Computed values

| Formula | Symmetry | System | Functional | Remark | Result | expt. |
|---|---|---|---|---|---|---|
| Ni5Al6 | Immm | +1% biaxial strain in the (001) plane | r2SCAN | - | V/N 13 A^3/atom | - |
| BaSr<sub>3</sub>O<sub>3</sub> | Imm2 | -1% isotropic strain within the (001) plane | PBE0 | - | calculated E<sub>g</sub> (direct) 1.269 eV | - |
| Sn3S2Se2Te2 | P-3m1 | P3m1 order with 17% unlike pairs | LDA | - | calculated band gap E<sub>g</sub> 0.0 eV | - |
| K2CeCu2S4 | #12 | - | PET-OMat-S (machine-learned potential) | - | V/N 23 A^3/atom | - |
| Mn3Ga4 | Immm | - | PBEsol+DMFT | - | largest lasting magnetic moment of any d shell in the paramagnetic regime 2.977 Bohr magnetons; largest instantaneous d-shell magnetic moment 3.261 Bohr magnetons | - |
| cotunnite (lead(II) chloride) | - | [010], [100] shear strain component = +0.75% | mTASK | - | calculated E<sub>g</sub> (direct) 5.962 eV | unstrained PbCl2 (orthorhombic, Pnma): band gap = 4.86 eV (5 K, from n=1 and n=2 excitons, assumed hydrogenic, exciton series) |
| ordered In<sub>0.375</sub>Ga<sub>0.5</sub>Al<sub>0.125</sub>P | Pm | - | HSE06@PBE | - | calculated E<sub>g</sub> (direct) 1.796 eV | - |
| Ba<sub>2</sub>ZrSnO<sub>6</sub> | P4/mmm | - | SCAN | - | elastic tensor component C<sub>13</sub> 90.65 GPa; elastic tensor component C<sub>33</sub> 322.4 GPa; elastic tensor component C<sub>44</sub> 98.84 GPa; ν (Hill average) 0.239; polycrystalline longitudinal elastic wave velocity v<sub>l</sub> 6.786 km/s; speed of sound (shear waves, polycrystal) 3.973 km/s | - |
| PbHg<sub>3</sub>SSe<sub>3</sub> | P3m1 | -1.5% isotropic strain within the (0001) plane | r2SCAN | - | energy relative to the unstrained structure 3.214 meV per atom; avg. in-plane stress (+ = tension) -1.096 GPa | - |
| ordered Mg<sub>0.25</sub>Zn<sub>0.75</sub>Se | P3m1 | - | PET-OMat-S (machine-learned potential) | without LO-TO splitting | highest Γ-point phonon frequency 307 cm-1 | - |
| C4H7BrINTe2 | Cc | - | HSE06 | - | a-axis length 18.64 angstrom; b-axis length 6.492 angstrom; unit cell dimension c 13.34 angstrom; theoretical density 2.987 g cm⁻³; mean nearest-neighbour (NN) spacing 1.472 angstrom; lattice angle β of the conventional cell 133.0 deg | - |
| ordered Mg<sub>0.25</sub>Cd<sub>0.25</sub>Zn<sub>0.5</sub>Te | I-4m2 | - | r2SCAN | - | electronic density of states near the Fermi level (within about 0.2 eV) 0.402 states/eV per atom | - |
| Ti<sub>2</sub>Ru<sub>7</sub> | Fmmm | cell parameters taken from Ti<sub>2</sub>Al<sub>7</sub> | PBEsol | - | electronic density of states near the Fermi level (within about 0.2 eV) 1.560 states/eV per atom | - |
| PbGeAs2O8 | C2/m | - | revTPSS | doubtful: it includes the strain energy of another functional's geometry | ΔE<sub>f</sub> -1.3 eV/atom | - |
| Sr<sub>2</sub>Ru<sub>2</sub>CP<sub>2</sub> | C2/m | cell parameters taken from Sr<sub>2</sub>Fe<sub>2</sub>CP<sub>2</sub> | PBEsol | - | electronic density of states near the Fermi level (within about 0.2 eV) 0.461 states/eV per atom | - |
| HfO2 | Pmn21 | +1.12% shear strain between [100] and [010] | LDA (VWN) | - | calculated band gap E<sub>g</sub> 3.7 eV | unstrained HfO2 (phase not stated): band gap = 6.0 eV |
| tantalum metal | Im-3m | [001], [110] shear strain component = +3.38% | HSE06 | - | electronic density of states near the Fermi level (within about 0.2 eV) 1.090 states/eV per atom; avg. Fermi velocity v<sub>F</sub> 6.955 10⁵ m/s | - |
| NbCu<sub>7</sub> | Fm-3m | -0.8% isotropic strain within the (001) plane | SevenNet-0 (machine-learned potential) | - | energy relative to the unstrained structure 0.386 meV per atom; avg. in-plane stress (+ = tension) -0.609 GPa | - |
| Ba2AuSe2Br | R-3m | - | vdW-DF | - | conduction-band effective mass 0.52 m_0 | - |
| Zn2In2GaGe | P1 | -1.6% biaxial strain in the (001) plane | PET-MAD-S 1.6 (machine-learned potential) | doubtful | energy relative to the unstrained structure 2.759 meV per atom; avg. in-plane stress (+ = tension) -1.363 GPa | - |
| CaPdAu | Imma | - | PBEsol | - | Debye temperature Θ<sub>D</sub> from the average sound velocity 260.7 K | - |
| Ta2TiCo9 | R3m | - | MACE-MPA-0 (machine-learned potential) | - | ΔE<sub>f</sub> -0.2 eV/atom | - |
| SnCu<sub>3</sub>O<sub>4</sub> | Pc | - | MACE-MPA-0 (machine-learned potential) | doubtful: it relaxed to a cell whose proportions differ from the given one's by over 8% | speed of sound (shear waves, polycrystal) 1.798 km/s; Debye temperature Θ<sub>D</sub> from the average sound velocity 257.3 K | - |
| Hf<sub>2</sub>ZrGe<sub>2</sub> | P4/mbm | - | optB88-vdW | doubtful: it includes the strain energy of another functional's geometry | ΔE<sub>f</sub> -0.7 eV/atom | - |
| CoIn2 | Fddd | +0.75% uniaxial strain along [001] | HSE06 | - | calculated band gap E<sub>g</sub> 0.0 eV | - |
| Ba<sub>2</sub>GeTe<sub>3</sub> | P-3m1 | cell parameters taken from Ba<sub>2</sub>SnTe<sub>3</sub> | r2SCAN | - | bulk modulus B 28 GPa | - |
| LiMnBiO | Pmma | - | PBEsol | - | magnetic moment per atom 0.0 μ_B/atom | - |
| KAu<sub>2</sub>PO<sub>4</sub> | I-42m | - | HSE06 | doubtful: it includes the strain energy of another functional's geometry | ΔE<sub>f</sub> -1.2 eV/atom | - |
| La<sub>4</sub>PtO<sub>8</sub> | Cmmm | - | r²SCAN+D3(BJ)-ATM | - | conduction-band effective mass 0.59 m_0 | - |
| MgV<sub>2</sub>O<sub>4</sub> | Cmcm | - | optPBE-vdW | not the ground state | electronic density of states near the Fermi level (within about 0.4 eV) 0.608 states/eV per atom; electron spin polarization in an energy window around E<sub>F</sub> 77.76 %; largest atomic spin magnetic moment 1.461 Bohr magnetons | MgV2O4 (tetragonally distorted spinel, I-4m2): ordered moment = 0.47 μB (for V, neutron diffraction) |
| Pt<sub>5</sub>PbGe | P4/mmm | - | r²SCAN-L | - | electronic density of states near the Fermi level (within about 0.2 eV) 0.152 states/eV per atom | - |
| CoPt<sub>2</sub>Cu<sub>2</sub>Al | Fmm2 | pressure: 3 GPa | LDA | - | magnetic moment per atom 0.2 μ_B/atom | - |